Q: What does DFT-LDA give for the (110) face of B2 AlCo (Pm-3m, cubic) (7.9 Å thick)?
A: The γ_surf is 2.55 J m-2.

Q: What does PBE+D3(BJ) give for CeTe3 (Cmcm, orthorhombic)?
A: The formation energy per atom is -0.98 eV/atom.

Q: What does PBE+D3(BJ) give for the (11-20) surface of CdSnSbBi (R3m) (7.0 Å film)?
A: The work function φ is 4.40 eV.

Task: estimate the DFT-LDA result for a neutral Nb-on-Zr antisite in ZrNbO4 (P-4m2) (24-atom cell).
Answer: mean outward displacement of first-shell atoms from the defect site -0.033 Å and maximum displacement of a host atom from its unrelaxed position 0.123 Å

Q: What does DFT (PBEsol) give for GaAl3In4P8 (P3m1, trigonal)?
A: The formation energy per atom is -0.34 eV/atom.

Task: estimate the DFT (PBEsol) result for the (110) face of stishovite (SiO2) (P4_2/mnm, tetragonal) (11.9 Å thick).
Answer: γ_surf 1.31 J m-2
Experiment gives SiO2 (phase not stated) a mean surface energy of 0.287 J/m².

Task: estimate the DFT (PBEsol) result for the neutral Sb vacancy in Ga2PSb (P-4m2, tetragonal) (32-atom supercell at +1% (001) epitaxial strain).
Answer: mean outward displacement of first-shell atoms from the defect site -0.477 Å and maximum displacement of a host atom from its unrelaxed position 0.679 Å

Q: What does HSE06 hybrid DFT give for AlGaO3 (Cm, monoclinic)?
A: The calculated energy band gap is 5.04 eV.
Experimentally, AlGaO3 (alloy, R-3c) has a band gap of 6.45 eV (film, XPS energy-loss onset).

Task: estimate the DFT (PBEsol) result for MoWTa2N4 (Cm, monoclinic).
Answer: mean density of states in a window of roughly ±0.2 eV centred on EF 0.685 states/eV per atom

Task: estimate the r2SCAN+D3(BJ) result for the (101) face of AgO (P4_2/mmc, tetragonal) (5.6 Å thick).
Answer: mean density of states in a window of roughly ±0.2 eV centred on EF 0.344 states/eV per atom

Q: What does DFT-LDA give for the (0001) face of β-MoSi2 (11.0 Å thick) (remark: doubtful: it includes the strain energy of another functional's geometry)?
A: The γ_surf is 2.40 J m-2.

Task: estimate the DFT (PBEsol) result for Cs2Pb2Cl3I2Br (Pmmm).
Answer: orientationally averaged effective hole mass (harmonic average) 0.147 m₀

Q: What does HSE06 hybrid DFT give for GaInAl2Te4 (I222, orthorhombic) (remark: doubtful: it includes the strain energy of another functional's geometry)?
A: The mixing energy relative to In3GaTe4 and Al3GaTe4 in the I-42m structure is -48.99 meV per atom.

Task: estimate the DFT (PBEsol) result for the (100) face of AlIn2As3 (I-4m2, tetragonal) (10.5 Å thick).
Answer: E_vac − E_VBM 4.97 eV

Task: estimate the DFT (PBEsol) result for GaIn2AlO6 (R3, rhombohedral) (remark: doubtful).
Answer: orientationally averaged effective hole mass (harmonic average) 1.873 m₀

Q: What does PBE0@PBE give for the (001) surface of HfOS (P213) (5.6 Å film)?
A: The EA is 2.26 eV.

Q: What does DFT (PBEsol) give for the (111) face of L12 In3Y (7.9 Å thick)?
A: The work function φ is 3.98 eV.

Q: What does LAK give for the (10-10) face of wurtzite ZnS (P6_3mc, hexagonal) (6.7 Å thick)?
A: The EA is 3.31 eV.
When ZnS (zincblende, F-43m) is measured, the electron affinity is 3.9 eV.

Task: estimate the revPBE+D3(BJ) result for the (11-20) face of Ca2Cl3Br (P-6m2, hexagonal) (4.7 Å thick).
Answer: EA 1.87 eV

Task: estimate the HSE06@PBE result for the (100) face of AuKS (Cmcm, orthorhombic) (15.7 Å thick).
Answer: E_vac − E_VBM 5.03 eV

Q: What does EAM (force field) give for Cu3Ni2 (C2/m, monoclinic)?
A: The lowest Γ-point phonon frequency excluding acoustic modes (imaginary reported as negative) is 169.9 cm^-1.

Q: What does DFT (PBE) give for GeC3Si4O16 (C2, monoclinic)?
A: The average volume per atom is 11.7 Å³ per atom.

Q: What does rev-vdW-DF2 give for a sheet of graphite (C) (P63/mmc) (4 layers) (remark: doubtful)?
A: The work function φ is 4.47 eV.
Measurements on C (P63/mmc) find a work function of 4.8 eV (film, 7 layers, Kelvin probe force microscopy in ultra-high vacuum).

Q: What does DFT (PBE) give for Tl3SbS4 (I-43m, cubic)?
A: The orientationally averaged effective hole mass (harmonic average) is 0.707 m₀.